Computed values

Formula; Symmetry; Case; Functional; Result; measured
Na3Ca3AlSb4; #186; -; r2SCAN+rVV10; "ρ 3.58 g/cm^3; energy relative to competing phases -20 meV per atom; cohesive energy per atom 3.14 eV atom⁻¹"; -
Bi4ZnO9; #13; -; DFT-r2SCAN; cell volume per atom 14 Å^3/atom; -
rock-salt YSb; #225; -; DFT-r2SCAN; heat of formation -1.4 eV atom⁻¹; formation enthalpy = -249.3 kJ/mol (powder, high-temperature direct synthesis calorimetry)
c-Zr3N4; #220; Ca_i center; DFT-r2SCAN; "lattice volume expansion due to a single calcium interstitial 189.2 Å³; change in total magnetic moment of the cell on adding one Ca atom 0.00 Bohr magnetons"; -
ZnInGaO4; #10; -; DFT-HSE06; computed energy gap 3.0 eV; ZnInGaO4 (phase not stated): band gap = 3.4 eV
Nb8Ni2PdSb4; #121; B_i center; DFT-r2SCAN; "interstitial boron binding energy -0.94 eV; lattice volume expansion due to a single boron interstitial 11.9 Å³; change in total magnetic moment of the cell on adding one B atom 0.00 Bohr magnetons"; -
Fe3AlSi2; P4/mmm; interstitial Ne; DFT-r2SCAN; "interstitial neon binding energy -8.03 eV; lattice volume expansion due to a single neon interstitial 22.2 Å³; change in total magnetic moment of the cell on adding one Ne atom 4.34 Bohr magnetons"; -
Ruddlesden-Popper Ba2ZrO4; #139; -; the study of doping limits (r2SCAN, against HSE06's band edges); "CBM energy minus n-type Fermi-level pinning energy -0.46 eV; p-type pinning level E_pin − E_VBM 0.86 eV"; -